MnFePtCo (Imm2); HSE12s (remark: doubtful: it relaxed to a cell whose proportions differ from the given one's by over 8%); total magnetic moment per atom: 0.00 μ_B/atom
P3RbZn4 (R-3m, No. 166); r²SCAN; volume per atom: 20.6 Å³/atom; vs lab value: P3RbZn4 (P4/mmm): volume 20.74 Å³/atom (200 K, diffraction)
In4LiMgSr6 (C2/m, No. 12), -1% [100] uniaxial strain; HSE06; calculated band gap: 0.00 eV
Al2Au2Y (I4/mmm, No. 139); GAM (remark: doubtful: it relaxed to a cell whose proportions differ from the given one's by over 8%); lowest optical-branch frequency at the BZ center (negative for an imaginary mode): 75.02 1/cm
NaLiTa2O6 (R3), R3 order with 23% unlike pairs; evGW0@r2SCAN; calculated band gap: 4.95 eV
MgN4Zr3 (I4/mmm, No. 139); N12; density of states within about 0.2 eV of the Fermi energy: 0.220 states/eV per atom
Cs2PdS2 (Immm); r²SCAN; mass density: 4.925 g cm⁻³; mean nearest-neighbour (NN) spacing: 2.856 Å; lattice parameter a: 3.717 Å; b-axis lattice constant: 7.566 Å; c-axis length: 10.46 Å; average nearest-neighbor distance at the 2-coordinate S site: 2.402 Å
ordered InAs0.5P0.5 (P4/mmm, No. 123); vdW-DF3-opt2 (remark: doubtful: it includes the strain energy of another functional's geometry); energy relative to the P4/nmm ordering: 5.444 meV per atom
Al5Ni2Ta (I4/mmm, No. 139); MACE-MPA-0 (machine-learned potential) (remark: without LO-TO splitting); highest Γ-point phonon frequency: 360 1/cm
Se4SiZn2 (I-42d, No. 122); HSE06; mass density: 4.782 g cm⁻³; mean nearest-neighbour (NN) spacing: 2.332 Å; lattice parameter a: 8.825 Å; c-axis length: 8.467 Å; mean first-shell distance at the Se site: 2.283 Å
Al3GaLa2Pd4 (P-4m2, No. 115); GGA-PBEsol; density of states within about 0.2 eV of the Fermi energy: 0.695 states/eV per atom
D022 Ni3V; r2SCAN-L; density of states within about 0.2 eV of the Fermi energy: 0.651 states/eV per atom; average band velocity magnitude at E_F: 2.775 10⁵ m/s
Al4NbPt2W2 (C222, No. 21), at a pressure of 8 GPa; optB86b-vdW; calculated band gap: 0.00 eV
LuGa3 (I4/mmm); PET-OMat-S (machine-learned potential); E_form: -0.44 eV per atom; vs lab value: LuGa3 (Pm-3m): formation enthalpy -209 kJ/mol (high-temperature direct synthesis calorimetry)
magnesium phosphide (Mg3P2) (C2/m, No. 12), -1.6% equibiaxial strain in (001); HSE06; calculated band gap: 2.03 eV; vs lab value: unstrained Mg3P2 (Ia-3): band gap 1.6 eV (approximate value)
SbScV (I4/mmm, No. 139); HSE06; single-crystal elastic constant C33: 191.8 GPa; single-crystal elastic constant C44: 59.80 GPa; Poisson's ratio ν_H in the Hill approximation: 0.281; longitudinal wave velocity of the polycrystalline aggregate: 5.532 km s⁻¹; isotropic aggregate V_S: 3.051 km s⁻¹; Debye temperature from elastic constants: 378.3 K
manganese dioxide (MnO2) (Pnnm, No. 58), +0.5% equibiaxial strain in (001); PET-OMat-S (machine-learned potential); volume per atom: 9.8 Å³/atom; vs lab value: unstrained MnO2 (P42/mnm): volume 9.21 Å³/atom (diffraction)
AuNi2 (P-3m1, No. 164); GGA-PBEsol; lowest optical-branch frequency at the BZ center (negative for an imaginary mode): 84.05 1/cm
FeO6Sc3 (R-3, No. 148); PBEsol+DMFT (remark: not the ground state); calculated band gap: 3.58 eV
SiW (P2_13, No. 198), +4.5% [111] uniaxial strain; r²SCAN; volume per atom: 14.7 Å³/atom
CGaSc2Y (P4/mmm, No. 123); r2SCAN-L; E_form: -0.69 eV per atom
Au4Cu3Hg (I4/mmm, No. 139); r²SCAN; volume per atom: 15.8 Å³/atom
CMn2 (C2/m, No. 12), ↑↓↑↓ spin order; GGA-PBEsol; lattice parameter a: 4.820 Å; b-axis lattice constant: 2.764 Å; c-axis length: 4.250 Å; mass density: 7.152 g cm⁻³; mean nearest-neighbour (NN) spacing: 1.918 Å
AgCu2Sn4 (C2/m, No. 12); BEEF-vdW (remark: doubtful: it includes the strain energy of another functional's geometry); E_form: 0.07 eV per atom